First-principles data

CaCu2Se4Sn in I-42m, #121 by DFT (PBEsol) -> calculated density 4.944 g/cm^3, mean nearest-neighbor separation 2.492 Å, unit-cell parameter a 6.082 Å, cell parameter along the c axis 10.93 Å, average Ca-site bond length (4 nearest neighbors) 2.823 Å
Ga2NAs in Pmn21 by r2SCAN meta-GGA -> calculated density 5.811 g/cm^3, mean nearest-neighbor separation 2.072 Å, unit-cell parameter a 3.591 Å, lattice parameter b 7.314 Å, cell parameter along the c axis 4.969 Å, average N-site bond length (4 nearest neighbors) 2.031 Å
BiO4Y in I4_1/amd, #141 by DFT (PBE) -> calculated density 6.264 g/cm^3, mean nearest-neighbor separation 2.071 Å, unit-cell parameter a 7.388 Å, cell parameter along the c axis 7.030 Å, average Bi-site bond length (4 nearest neighbors) 2.021 Å
R-Nb2O5 by PBE+D3(BJ) -> calculated density 4.494 g/cm^3, mean nearest-neighbor separation 1.936 Å, unit-cell parameter a 11.86 Å, lattice parameter b 3.108 Å, cell parameter along the c axis 5.354 Å, conventional unit cell angle β 95.46 ° [experiment: Nb2O5 (phase not stated): density = 4.47 g/cm³ (given as specific gravity)]
Al6Ni2Ti3V in P2/m, #10 by DFT (PBEsol) -> calculated density 4.634 g/cm^3, mean nearest-neighbor separation 2.543 Å, unit-cell parameter a 7.125 Å, lattice parameter b 2.856 Å, cell parameter along the c axis 8.857 Å, conventional unit cell angle β 109.6 °
rutile GeO2 in P42/mnm by DFT (PBEsol) -> calculated density 6.164 g/cm^3, mean nearest-neighbor separation 1.883 Å, unit-cell parameter a 4.422 Å, cell parameter along the c axis 2.883 Å, shortest interatomic distance involving Ge 1.883 Å [experiment: density = 6.239 g/cm³ (tetragonal, 298 K), a = 4.396 Å (298 K, X-ray powder diffraction)]
BaMnSb2 in I4/mmm, #139 by DFT (PBEsol) (remark: not the ground state) -> calculated density 6.303 g/cm^3, mean nearest-neighbor separation 2.987 Å, unit-cell parameter a 4.412 Å, cell parameter along the c axis 23.60 Å, average Mn-site bond length (8 nearest neighbors) 2.888 Å [experiment: a = 4.53, c = 24.34 Å (diffraction)]
NNbTa in P3m1, #156 by DFT (PBE) -> calculated density 11.65 g/cm^3, mean nearest-neighbor separation 2.174 Å, unit-cell parameter a 3.125 Å, cell parameter along the c axis 4.851 Å, average N-site bond length (6 nearest neighbors) 2.176 Å